Task: estimate the r2SCAN result for Co3 Ni1 Si8 in No. 221.
Answer: volume 13 Å³ per atom

Task: estimate the r2SCAN result for Fe4 Ni1 Pt1 in No. 156.
Answer: volume 13 Å³ per atom

Task: estimate the r2SCAN+rVV10 result for Cl6 Pd1 Te2 in No. 2.
Answer: volume 28 Å³ per atom

Task: estimate the r2SCAN result for Li1 N1 Ru7 in No. 44 (treated as non-magnetic).
Answer: volume 13 Å³ per atom

Q: What does r2SCAN give for cubic perovskite SrTaO3?
A: The volume is 13 Å³ per atom.

Task: estimate the r2SCAN result for Cu1 Li2 Sn1 in No. 216.
Answer: volume 15 Å³ per atom
Measurements on it find a volume of 15.49 Å³/atom (diffraction).

Q: What does r2SCAN+rVV10 give for Li1 Mg1 O3 Ta1 in No. 8?
A: The volume is 9 Å³ per atom.

Q: What does r2SCAN+rVV10 give for CdGeSe3 in C222?
A: The volume is 27 Å³ per atom.